How well do first-principles methods describe UO2F2 (R-3m)?

### Lattice constant a
| source | value | notes |
|---|---|---|
| rVV10 | 4.259 Å | calculated |
| r2SCAN+D3(BJ) | 4.213 Å | calculated |
| lab | 4.192 Å | UO2F2 type |

### Formation energy
| source | value | notes |
|---|---|---|
| r2SCAN+rVV10 | -3.468 eV/atom | calculated |
| r2SCAN+D4 | -3.48 eV/atom | calculated |
| r2SCAN+D3(BJ) | -3.454 eV/atom | calculated |
| rVV10 | -3.386 eV/atom | calculated |
| HSE06+D3 | -3.422 eV/atom | calculated |
| SevenNet-l3i5+D3(BJ) (machine-learned potential) | -3.187 eV/atom | calculated |
| DFT-LDA | -3.411 eV/atom | calculated |
| r²SCAN | -3.473 eV/atom | calculated |
| lab | -1648.1 kJ/mol, or -3.4163 eV/atom | formation enthalpy, 298 K |
| lab | -1650 kJ/mol, or -3.42 eV/atom | formation enthalpy, trigonal, 298 K |

### Volume
| source | value | notes |
|---|---|---|
| rVV10 | 15.57 Å³/atom | calculated |
| rVV10+SOC | 15.55 Å³/atom | calculated |
| SevenNet-l3i5+D3(BJ) (machine-learned potential) | 16.4 Å³/atom | calculated |
| r2SCAN+rVV10 | 15.33 Å³/atom | calculated |
| r²SCAN | 16.63 Å³/atom | calculated |
| r2SCAN+rVV10+SOC | 15.3 Å³/atom | calculated |
| DFT-LDA | 14.55 Å³/atom | calculated |
| r2SCAN+D3(BJ) | 15.73 Å³/atom | calculated |
| CHGNet 0.3.0+D3(BJ) (machine-learned potential) | 16.25 Å³/atom | calculated |
| HSE06+D3 | 15.44 Å³/atom | calculated |
| r2SCAN+D4 | 15.81 Å³/atom | calculated |
| lab | 16.03 Å³/atom | diffraction |